MACE-MPA-0+D3(BJ) (machine-learned potential) run on Cs₂Pt (#225) finished: cell volume per atom = 46.5 A^3/atom
DFT (PBEsol) run on Ga₂SSeTe₂Zn (#1), biaxial ε_∥ = -1.6%, (100) plane finished: cell volume per atom = 25.4 A^3/atom
DFT-LDA run on δ-NW finished: cell volume per atom = 9.8 A^3/atom [expt.: volume = 10.23 Å³/atom (diffraction)]
PET-MAD-S 1.6 (machine-learned potential) run on ordered Sc₀.₇₅Ga₀.₂₅N (#12) finished: cell volume per atom = 10.9 A^3/atom
r2SCAN0 run on AsCdInS (#160) finished: cell volume per atom = 26.6 A^3/atom
DFT (PBEsol) run on CaPo (#225) finished: cell volume per atom = 33.6 A^3/atom
PET-OMAD-S (machine-learned potential) run on Cu₂InMg₃ (#123) finished: cell volume per atom = 17.5 A^3/atom
DFT (PBEsol) run on BiGaHRb (#156) finished: cell volume per atom = 27.1 A^3/atom
DFT (PBEsol) run on MoNbPd (#129) finished: cell volume per atom = 15.8 A^3/atom
DFT (PBEsol) run on Ca2AgPt3 (R-3m) finished: cell volume per atom = 18.8 A^3/atom
WC run on HgKSbSr (#216) finished: cell volume per atom = 31.8 A^3/atom
PET-OMAD-S (machine-learned potential) run on AgOTe (#1) finished: cell volume per atom = 19.1 A^3/atom
vdW-DF2 run on Hf2TiS6 (R-3) finished: cell volume per atom = 23.3 A^3/atom
r2SCAN meta-GGA run on MgYScIn (F-43m) finished: cell volume per atom = 24.4 A^3/atom
HSE06 hybrid DFT run on AuBiCa₂ (#225) finished: cell volume per atom = 27.5 A^3/atom
DFT (PBEsol) run on Ti2NbIn (P4/mmm) finished: cell volume per atom = 17.7 A^3/atom
DFT-LDA run on Pb₃S₂Se (#15) finished: cell volume per atom = 26.0 A^3/atom
DFT-LDA run on AuGeIn₂Sr (#107) finished: cell volume per atom = 23.3 A^3/atom
WC run on ordered Ba₀.₅Sr₀.₅O (#57), superlattice, 2/2 stacking finished: cell volume per atom = 18.2 A^3/atom
r2SCAN meta-GGA run on GaAl2Sb3 (I-4m2), at 0.5 GPa finished: cell volume per atom = 29.1 A^3/atom
r2SCAN+D3(BJ)-ATM run on AgInSe₃Zn (#1) finished: cell volume per atom = 25.8 A^3/atom
DFT (PBEsol) run on CoNi₂ (#139) finished: cell volume per atom = 10.4 A^3/atom
r2SCAN+SOC run on GaZr₃ (#59) finished: cell volume per atom = 20.9 A^3/atom
PBEsol+D3(BJ) run on AgCN (#160) (remark: doubtful: it relaxed to a cell whose proportions differ from the given one's by over 8%) finished: cell volume per atom = 16.0 A^3/atom
TM run on HfMoPdTi (#99) finished: cell volume per atom = 16.7 A^3/atom
LAK run on GaMnV (#107) finished: cell volume per atom = 13.1 A^3/atom
r2SCAN meta-GGA run on CO2 (C2), -1% biaxial strain in the (001) plane finished: cell volume per atom = 9.0 A^3/atom [expt.: unstrained CO2 (Pa-3): volume = 14.82 Å³/atom (150 K, diffraction)]
GFN1-xTB (tight binding) run on InAl3P3As (Pmm2), at 4.5 GPa finished: cell volume per atom = 21.3 A^3/atom
PET-OMAD-S (machine-learned potential) run on Sn6O (P-31m) finished: cell volume per atom = 23.3 A^3/atom
GAM run on CHfN₂Ta₂ (#71) finished: cell volume per atom = 11.2 A^3/atom
DFT (PBEsol) run on ordered PbSi₁.₅Ge₁.₅ (#8) finished: cell volume per atom = 25.5 A^3/atom
non-SCC DFTB (tight binding) run on O₂Si (#20), ε_[001] = +1.5%, uniaxial finished: cell volume per atom = 14.1 A^3/atom [expt.: unstrained O2Si (C2221): volume = 15.08 Å³/atom (diffraction)]